{"compound": "elpasolite CLYC", "method": "PET-MAD-S 1.6 (machine-learned potential)", "mean atomic volume [Å³/atom]": 29, "measured": "volume = 28.82 Å³/atom (diffraction)"}
{"compound": "WMoTeSe3", "space_group": "P1", "system": "-1% uniaxial strain along [001]", "method": "optB88-vdW", "remark": "doubtful", "m_e* [mₑ]": 0.56}
{"compound": "cubic InGa3N4", "space_group": "Pm-3m", "method": "GFN1-xTB (tight binding)", "longitudinal sound velocity v_l (polycrystalline) [km s⁻¹]": 5.524, "speed of sound (shear waves, polycrystal) [km s⁻¹]": 3.149, "elastic Debye temperature θ_D [K]": 457.7}
{"compound": "PbSnO3", "space_group": "Amm2", "method": "PBE", "mean atomic volume [Å³/atom]": 14, "measured": "PbSnO3 (Fd-3m): volume = 15.39 Å³/atom (diffraction)"}
{"compound": "orthorhombic MnPtNi2", "space_group": "Pmmm", "system": "under uniaxial strain of +0.5% in the [001] direction", "method": "PBE", "cell length a [Å]": 2.696, "b lattice parameter [Å]": 3.623, "unit-cell parameter c [Å]": 5.278, "calculated density [g/cm^3]": 11.84, "average nearest-neighbor distance ⟨d_NN⟩ [Å]": 2.603, "shortest bond length from Mn to its first coordination sphere [Å]": 2.603}
{"compound": "hcp platinum", "space_group": "P6_3/mmc", "method": "PET-MAD-S 1.6 (machine-learned potential)", "remark": "without LO-TO splitting", "highest optical phonon frequency at Γ [cm^-1]": 164}
{"compound": "rhombohedral ScAlO3 (scandium aluminate)", "space_group": "R3c", "method": "PBE", "static dielectric constant ε_0": 16}
{"compound": "hexagonal ZrWSi2", "space_group": "P-6m2", "method": "PBE", "ΔH_f [eV per atom]": -0.2}
{"compound": "PbSnSe3", "system": "2D slab, uniaxially strained in-plane by -1.2%, normal to a shortest lattice vector", "method": "rev-vdW-DF2", "N(E) within ~0.2 eV of E_F [states/eV per atom]": 0.364, "strain energy per atom [meV/atom]": 0.723, "σ_2D (uniaxial, tensile positive) [N/m]": -0.615}
{"compound": "cubic LiMnF3", "space_group": "Pm-3m", "method": "PBE+U", "calculated E_g [eV]": 2.7}
{"compound": "CdMgCl4", "space_group": "C2/m", "method": "HSE06@PBE", "calculated E_g [eV]": 5.2}
{"compound": "L21 Ni2ZnGe", "system": "pressure: 6 GPa", "method": "r²SCAN", "wavenumber of the lowest-lying optical phonon at the Brillouin zone centre (negative if imaginary) [cm^-1]": 165.5}
{"compound": "monoclinic Co2Ni3CuAl6", "space_group": "Cm", "system": "under uniaxial strain of -4.5% in the [001] direction", "method": "PBE", "longest Cu bond length in the first coordination shell [Å]": 2.968, "strain averaged over the two transverse directions [%]": 1.383}
{"compound": "trigonal TaNbN", "space_group": "P3m1", "method": "PET-OMAD-S (machine-learned potential)", "bulk modulus B [GPa]": 247}
{"compound": "tetragonal Fe3Co2Ni", "space_group": "P4/mmm", "system": "+1.8% shear deformation between [100] and [001]", "method": "MACE-MPA-0 (machine-learned potential)", "strain energy per atom [meV/atom]": 1.569, "shear stress τ [GPa]": 2.383}
{"compound": "InScZnO4", "space_group": "R3m", "system": "-1% uniaxial strain along [11-20]", "method": "LDA", "calculated direct gap E_g,dir [eV]": 1.901}
{"compound": "rhombohedral ScAuO2", "space_group": "R-3m", "system": "pressure: 10 GPa", "method": "PBEsol", "cell length a [Å]": 3.126, "unit-cell parameter c [Å]": 18.05, "calculated density [g/cm^3]": 8.936, "average nearest-neighbor distance ⟨d_NN⟩ [Å]": 2.019, "mean bond length between the Sc site and its 6 nearest neighbours [Å]": 2.065}
{"compound": "ScAlBN3", "space_group": "P3m1", "method": "LDA", "calculated E_g [eV]": 2.6}
{"compound": "tetragonal BaInAs", "space_group": "I4_1md", "method": "PBEsol", "calculated E_g [eV]": 0.0}
{"compound": "hexagonal W2Se3Te", "space_group": "P-6m2", "system": "ordered P3m1 structure with 15% unlike-atom pairs", "method": "HSE06@PBE", "calculated E_g [eV]": 1.1}
{"compound": "Cd4SSeTe2", "space_group": "C2/m", "method": "SevenNet-0 (machine-learned potential)", "remark": "without LO-TO splitting", "highest optical phonon frequency at Γ [cm^-1]": 178}
{"compound": "hexagonal TaC (tantalum carbide)", "space_group": "P-6m2", "system": "at the lattice parameters of WC", "method": "PET-MAD-S 1.6 (machine-learned potential)", "remark": "without LO-TO splitting", "highest optical phonon frequency at Γ [cm^-1]": 556}
{"compound": "Ruddlesden-Popper strontium orthotitanate", "system": "(110) in-plane biaxial strain of +2%, no out-of-plane cell relaxation", "method": "PBE", "average nearest-neighbor distance ⟨d_NN⟩ [Å]": 2.162, "shortest bond length from Ti to its first coordination sphere [Å]": 1.982, "longest Ti bond length in the first coordination shell [Å]": 2.021}
{"compound": "orthorhombic EuPdIn4", "space_group": "Cmcm", "method": "PBE+U", "maximum local spin moment [μB]": 6.740}
{"compound": "trigonal In2TeSe", "space_group": "P3m1", "method": "r²SCAN", "m_e* [mₑ]": 0.10}
{"compound": "LiPdIn2", "space_group": "Fm-3m", "method": "PBEsol", "N(E) within ~0.2 eV of E_F [states/eV per atom]": 0.258, "mean carrier speed at the Fermi energy [10⁵ m/s]": 10.58, "Voigt–Reuss–Hill shear modulus [GPa]": 31.94, "Young's modulus (Voigt–Reuss–Hill average) [GPa]": 84.84, "elastic tensor component C11 [GPa]": 99.08, "elastic tensor component C12 [GPa]": 73.93}
{"compound": "rhombohedral PdCoNi6", "space_group": "R-3m", "system": "pressure: 10 GPa", "method": "PBEsol", "N(E) within ~0.2 eV of E_F [states/eV per atom]": 1.507, "DOS spin polarization near E_F [%]": -61.90, "maximum local spin moment [μB]": 1.843}
{"compound": "orthorhombic TaVNbCN2", "space_group": "Amm2", "system": "biaxial ε_∥ = +3%, (010) plane", "method": "r²SCAN", "longest Ta bond length in the first coordination shell [Å]": 2.204, "perpendicular strain ε_⊥ along the (010) normal [%]": -1.865}
{"compound": "hexagonal MgZn2O3", "space_group": "P6_3mc", "system": "under uniaxial strain of +2.4% in the [1-100] direction", "method": "rigid-ion Morse (force field)", "mean atomic volume [Å³/atom]": 12}
{"compound": "tetragonal LaFeAl2O6", "space_group": "I-42m", "method": "SCAN", "remark": "not the ground state", "net magnetization [μ_B/atom]": 0.5}
{"compound": "Ta4VN5", "space_group": "P-6m2", "system": "+1.6% biaxial strain in the (0001) plane", "method": "r²SCAN", "cell length a [Å]": 2.958, "unit-cell parameter c [Å]": 14.12, "calculated density [g/cm^3]": 13.11, "average nearest-neighbor distance ⟨d_NN⟩ [Å]": 2.207, "shortest bond length from Ta to its first coordination sphere [Å]": 2.220, "longest Ta bond length in the first coordination shell [Å]": 2.240}
{"compound": "trigonal Ge3Si", "space_group": "P3m1", "system": "under uniaxial strain of +1.2% in the [1-100] direction", "method": "PBEsol", "cell length a [Å]": 3.993, "unit-cell parameter c [Å]": 13.03, "calculated density [g/cm^3]": 4.576, "average nearest-neighbor distance ⟨d_NN⟩ [Å]": 2.429, "shortest bond length from Ge to its first coordination sphere [Å]": 2.417, "longest Ge bond length in the first coordination shell [Å]": 2.472}